First-principles data

Compound; Symmetry; System; Method; Volume [Å³ per atom]; measured
CaSi₄U; I-4m2; -; GGA-PBEsol; 18.3; -
Ga₄La₂MnNi₃; P-4m2; -; HSE; 18.4; -
Mg₄O₅Sr; C2/m; +4.5% equibiaxial strain in (001); rigid-ion Morse (force field); 11.6; -
MoCr2Ge; Ama2; -3% biaxial strain in the (010) plane; r²SCAN; 12.5; -
Na2LaSbTe3S; Pm; -; GGA-PBEsol; 30.3; -
Mg2Pb2SbPAs2; P1; -; GGA-PBEsol; 29.8; -
BiIn₂LiSe₂; I-4m2; -; DFT-LDA; 28.6; -
orthorhombic CaZrO3; Pnma; -; MACE-MPA-0 (machine-learned potential); 13.4; volume 12.87 Å³/atom (diffraction)